{"formula": "CdNaRbSe2", "sg": "Cccm", "xc": "r2SCAN meta-GGA", "V/N [Å³/atom]": 30}
{"formula": "Ag2GeS3", "sg": "Cc", "case": "(010) facet, 6.0 Å film", "experiment": "bulk Ag2GeS3 (Cmc21): smallest direct gap = 2.13 eV (powder, UV-vis diffuse reflectance)", "xc": "HSEsol", "calculated Eg^dir [eV]": 2.251}
{"formula": "Pt8PdAl2", "sg": "C2/m", "case": "(001) surface, 11.9 Å film", "xc": "optB88-vdW", "work function [eV]": 5.0}
{"formula": "alpha-titanium aluminum carbide 312", "case": "substitutional sodium impurity at the titanium site (3-fold site), 1 in 24", "xc": "r2SCAN meta-GGA", "a [Å]": 3.074, "c lattice constant [Å]": 18.82, "doped-site bond distance d_avg, averaged over the 3 nearest neighbours [Å]": 2.344, "atomic volume change ΔΩ/Ω0 [%]": 1.331}
{"formula": "Zr2CoGe2", "sg": "C2/m", "case": "(010) surface, 7.9 Å film", "xc": "r2SCAN+rVV10", "work function [eV]": 4.4}
{"formula": "Cu2SrSe2", "sg": "P-3m1", "case": "(11-20) facet, 6.2 Å film", "xc": "PET-OMat-S+D3(BJ) (machine-learned potential)", "surface formation energy [J m⁻²]": 0.7}
{"formula": "TaCs2Br2I4", "sg": "C2/m", "case": "(110) facet, 19.3 Å film", "xc": "SevenNet-l3i5 (machine-learned potential)", "surface formation energy [J m⁻²]": 0.0}
{"formula": "GeSi5C5Sn", "sg": "P2", "xc": "DFT-LDA", "calculated E_gap (HOMO-LUMO) [eV]": 0.065}